{"formula": "Y₄AsPSe₃", "sg": "#187", "xc": "LDA", "volume [Å³ per atom]": 25.9}
{"formula": "La₄Y₂O₉", "sg": "#12", "xc": "SevenNet-l3i5 (machine-learned potential)", "volume [Å³ per atom]": 15.8}
{"formula": "ordered Cd₀.₅Zn₀.₅Te", "sg": "#31", "xc": "bond-order (force field)", "volume [Å³ per atom]": 30.6}
{"formula": "In₂GaTe₂Se", "sg": "#156", "xc": "PET-OMAD-S (machine-learned potential)", "volume [Å³ per atom]": 26.1}
{"formula": "B2 TiCo", "sg": "Pm-3m", "xc": "PBE", "remark": "doubtful", "volume [Å³ per atom]": 13.1}
{"formula": "ordered Sc₀.₂₅Al₀.₇₅N", "sg": "#221", "xc": "SevenNet-0 (machine-learned potential)", "volume [Å³ per atom]": 9.3}
{"formula": "Mo₃Fe₂CoB₃", "sg": "#38", "xc": "PBEsol", "volume [Å³ per atom]": 10.1}
{"formula": "LiI", "sg": "#225", "xc": "PBEsol", "volume [Å³ per atom]": 25.7, "expt.": "volume 27.00 Å³/atom (diffraction)"}
{"formula": "Y₄Sc₂InGaN₈", "sg": "#8", "xc": "PET-OMat-S (machine-learned potential)", "volume [Å³ per atom]": 13.2}
{"formula": "CaSn₃Se₄", "sg": "#221", "xc": "r2SCAN", "volume [Å³ per atom]": 27.1}
{"formula": "rock-salt PbTe", "xc": "LAK", "volume [Å³ per atom]": 37.5, "expt.": "volume 33.90 Å³/atom (diffraction)"}
{"formula": "InGaPSb", "sg": "#160", "xc": "PBEsol", "volume [Å³ per atom]": 26.9}